## cubic perovskite ZrSrO3
MACE-MPA-0 (machine-learned potential) results
energy relative to the Pnma phase: 55.22 meV/atom

## trigonal Ti2CrN3 (P-3m1, trigonal)
MACE-MPA-0 (machine-learned potential) results
elastic constant C44: 157.2 GPa
Poisson's ratio (Hill): 0.271
longitudinal wave velocity of the polycrystalline aggregate: 8.525 km/s
vt (polycrystal): 4.780 km/s
Debye temperature from elastic wave velocities: 758.7 K

## rhombohedral Ga2In3P4As (R3m, rhombohedral)
rev-vdW-DF2 results
calculated minimum direct band gap: 0.169 eV

## monoclinic Ga3InSc2N6 (Pm, monoclinic), under biaxial strain of -0.75% in the (010) plane
PET-OMat-S (machine-learned potential) results
atomic volume: 11 Å³/atom

## MoMn5Ir2 (Amm2)
PBEsol results
unit-cell parameter a: 4.092 Å
unit-cell edge length b: 5.218 Å
length of lattice vector c: 8.997 Å
crystallographic density Dx: 13.05 g cm⁻³
mean nearest-neighbour distance: 2.471 Å
d_min(Mn–first shell): 2.431 Å

## orthorhombic GaAlAsP (Pmm2, orthorhombic), under biaxial strain of -1.2% in the (010) plane
r2SCAN+rVV10 results
hole effective mass mh* harmonically averaged over directions: 0.250 m₀
E(ε) − E(0): 3.494 meV/atom
average in-plane stress (σxx + σyy)/2 (tensile > 0): -2.204 GPa

## hexagonal Mg7Li (P-6m2, hexagonal), under biaxial strain of +1% in the (0001) plane
CHGNet 0.3.0 (machine-learned potential) results
lowest Γ-point phonon frequency excluding acoustic modes (imaginary reported as negative): 73.36 cm⁻¹

## Gd2RuAgO6 (P21/c)
PBE+U results
unit-cell parameter a: 5.488 Å
unit-cell edge length b: 5.945 Å
length of lattice vector c: 9.667 Å
β angle of the conventional unit cell: 122.0 degrees

## SnZrS2Se2, 2D slab, uniaxially strained by -1% along a shortest lattice vector
PBEsol results
E(ε) − E(0): 0.925 meV/atom
2D uniaxial stress σ (positive in tension): -0.720 N/m

## monoclinic Sc2MgGeO6 (P21/c, monoclinic), at 5 GPa
PBEsol results
calculated E_gap: 4.5 eV

## tetragonal AgTi2 (I4/mmm, tetragonal)
PET-MAD-S 1.6 (machine-learned potential) results
atomic volume: 17 Å³/atom

## Hf2S3Se, 2D slab
LDA results
calculated E_gap: 0.7 eV

## GaBiMnTe4, 2D slab
PBE results
magnetic moment: 0.6 μB/atom

## tetragonal NaC (I41/acd, tetragonal), under biaxial strain of +0.75% in the (001) plane
HSE06@PBE results
calculated E_gap: 4.6 eV

## hexagonal GaAlNi8La2 (P-6m2, hexagonal)
r2SCAN results
heat of formation: -0.4 eV atom⁻¹

## orthorhombic HfSiO4 (Cmmm, orthorhombic), under biaxial strain of -2.4% in the (100) plane
GW (G₀W₀@PBE) results
calculated E_gap: 3.6 eV
observed: unstrained HfSiO4 (amorphous): band gap = 6.0 eV

## WMoS2Te2 (P3m1)
optB88-vdW results
atomic volume: 23 Å³/atom

## MnI2 (C2/m), +1.2% uniaxial strain along [010]
mBJ results
hole effective mass mh* harmonically averaged over directions: 0.849 m₀
largest on-site spin moment: 4.441 Bohr magnetons
observed: unstrained MnI2 (CdI2 type, P-3m1): ordered moment = 4.6 μB (for Mn, helimagnetic phase)

## alpha-PbO2-type MgF2
PBEsol results
arithmetic mean of the Voigt and Reuss shear moduli: 48.25 GPa
E_Hill: 123.7 GPa
highest Gamma-point phonon wavenumber of the calculated cell: 508.5 cm⁻¹
Poisson's ratio (Hill): 0.282
longitudinal wave velocity of the polycrystalline aggregate: 7.069 km/s
vt (polycrystal): 3.893 km/s
observed: MgF2 (P42/mnm): Young's modulus = 138 GPa (298 K), Poisson's ratio = 0.271 (polycrystal, 293 K, hot pressed); MgF2 (rutile, P42/mnm): shear modulus = 54.31 GPa (single crystal, 298 K, Hill average from single-crystal constants, ultrasonic pulse), longitudinal speed of sound = 7.4 km/s (polycrystal), transverse speed of sound = 4.14 km/s (polycrystal)

## CuP2 (P21/c), +2.4% uniaxial strain along [010], other dimensions held
PBEsol results
remark: doubtful
mean clamped-ion dielectric constant: 17.45
static refractive index n(0) averaged over directions: 4.178
observed: CuP2 (monoclinic, P21/c): electronic permittivity = 10.5 (film, 300 K, spectroscopic ellipsometry)

## RuPtInSb (Cm), +2.4% biaxial strain in the (001) plane
SevenNet-l3i5 (machine-learned potential) results
E(ε) − E(0): 9.388 meV/atom
average in-plane stress (σxx + σyy)/2 (tensile > 0): 3.156 GPa

## tetragonal CoMnVSc (P4mm, tetragonal)
PBEsol results
atomic volume: 13 Å³/atom

## cubic Rh3Hf (Pm-3m, cubic)
PBE results
heat of formation: -0.7 eV atom⁻¹

## hexagonal NbTaN2 (P-6m2, hexagonal), under biaxial strain of +3% in the (11-20) plane
r2SCAN+D3(BJ)-ATM results
remark: without LO-TO splitting
ω_max(Γ): 621 cm⁻¹

## rhombohedral MnCd4S5 (R3m, rhombohedral), -3% (0001) biaxial strain, out-of-plane dimension fixed
LDA+U results
largest on-site spin moment: 4.421 Bohr magnetons

## tetragonal Pb4C3Ge (P-4m2, tetragonal), under biaxial strain of +1.5% in the (001) plane
PBEsol results
atomic volume: 22 Å³/atom

## zinc blende GaN, under biaxial strain of +2.4% in the (001) plane
MACE-MPA-0 (machine-learned potential) results
atomic volume: 12 Å³/atom
observed: unstrained GaN (P63mc): volume = 11.52 Å³/atom (diffraction)

## YRh3C (Pm-3m), -1.5% uniaxial strain along [111]
PET-OMAD-S (machine-learned potential) results
lowest Γ-point phonon frequency excluding acoustic modes (imaginary reported as negative): 116.0 cm⁻¹

## fluorite-type HgF2, at the lattice parameters of CdF2
GW (G₀W₀@PBE) results
calculated minimum direct band gap: 2.734 eV

## monoclinic W4Se7S (Cm, monoclinic), under biaxial strain of -1% in the (001) plane
GFN1-xTB (tight binding) results
hole effective mass mh* harmonically averaged over directions: 0.776 m₀
E(ε) − E(0): 1.627 meV/atom
average in-plane stress (σxx + σyy)/2 (tensile > 0): -1.460 GPa

## tetragonal CuHgAs (P4/nmm, tetragonal), at 3 GPa
PBE results
near-Fermi-level density of states (DOS, window half-width ≈ 0.2 eV): 0.333 states/eV per atom

## trigonal Al3P2As (P3m1, trigonal), under biaxial strain of -2.4% in the (0001) plane
PBEsol results
static relative permittivity: 11